Computed values

[DFT-HSE06] Ga3TeSeS, Al substituting for Ga (next to 1 Ga, 1 S and 2 Te) in a sheet, 16.7% Al: theoretical width of the largest electronic gap close to E_F = 2.346 eV, theoretical energy of the lowest unoccupied state relative to the highest occupied state = 2.346 eV
[DD-PBE0] MnO₆Y₂Zn (C2/m), Fe-for-Mn substitution (Fe_Mn), 1 of 4 replaced: theoretical width of the largest electronic gap close to E_F = 1.846 eV, theoretical energy of the lowest unoccupied state relative to the highest occupied state = 1.846 eV, total spin magnetic moment of the cell = 13 μB, maximum local spin moment = 3.302 μB
[GAM] Ge₇S₂Se₃Te₂ (Cm), neutral interstitial F atom (Fᵢ), supercell size: 42 atoms (remark: doubtful: the cells may differ in a second way, such as a distortion that only some of them made, so their differences needn't come from the stated change): theoretical width of the largest electronic gap close to E_F = 0.419 eV
[DFT-HSE06] Na₂₀OPd₁₀S₁₉ (Cm): theoretical width of the largest electronic gap close to E_F = 2.093 eV, theoretical energy of the lowest unoccupied state relative to the highest occupied state = 2.093 eV
[DFT (LDA)] Ag₂CaO₄ (I4₁/a), Pd-for-Ag substitution (Pd_Ag), 1 of 8 replaced (remark: doubtful): theoretical width of the largest electronic gap close to E_F = 0.602 eV
[DFT-HSE06] AlInLi₂Se₄ (I-42m): theoretical width of the largest electronic gap close to E_F = 2.547 eV, theoretical energy of the lowest unoccupied state relative to the highest occupied state = 2.547 eV
[DFT-HSE06] NiWO4 (P2/c), Cu substituting for Ni, 1 in 4 (remark: doubtful): theoretical width of the largest electronic gap close to E_F = 2.377 eV, theoretical energy of the lowest unoccupied state relative to the highest occupied state = 2.377 eV, total spin magnetic moment of the cell = 5 μB, maximum local spin moment = 1.708 μB; vs observed: undoped NiWO4 (wolframite, P2/c): band gap = 2.97 eV
[DFT-HSE06] Al₄AsPSb₂ (Pmm2), N-for-P substitution (N_P), 1 of 4 replaced: theoretical width of the largest electronic gap close to E_F = 0.645 eV, theoretical energy of the lowest unoccupied state relative to the highest occupied state = 0.645 eV
[DFT-PBEsol] Li₃O₄Ta (P2/c): theoretical width of the largest electronic gap close to E_F = 4.426 eV, theoretical energy of the lowest unoccupied state relative to the highest occupied state = 4.426 eV; vs observed: Li3O4Ta (alloy, Fm-3m): band gap = 4.65 eV
[DFT-HSE06] Cd₂SSe₂Zn (Pm), I-for-Se substitution (I_Se) (site 3 of 4), 1 of 8 replaced: theoretical width of the largest electronic gap close to E_F = 1.462 eV, theoretical energy of the lowest unoccupied state relative to the highest occupied state = 0.000 eV
[DFT-PBEsol] Pb₆SnTe₇ (R-3), Cl-for-Te substitution (Cl_Te) (next to 5 Pb and 1 Sn), 1 of 14 replaced: theoretical width of the largest electronic gap close to E_F = 0.469 eV, theoretical energy of the lowest unoccupied state relative to the highest occupied state = 0.000 eV
[DSH] MgSe₂ (Pnnm), neutral Se on the Mg site (Se_Mg), supercell size: 24 atoms: theoretical width of the largest electronic gap close to E_F = 1.296 eV, theoretical energy of the lowest unoccupied state relative to the highest occupied state = 1.296 eV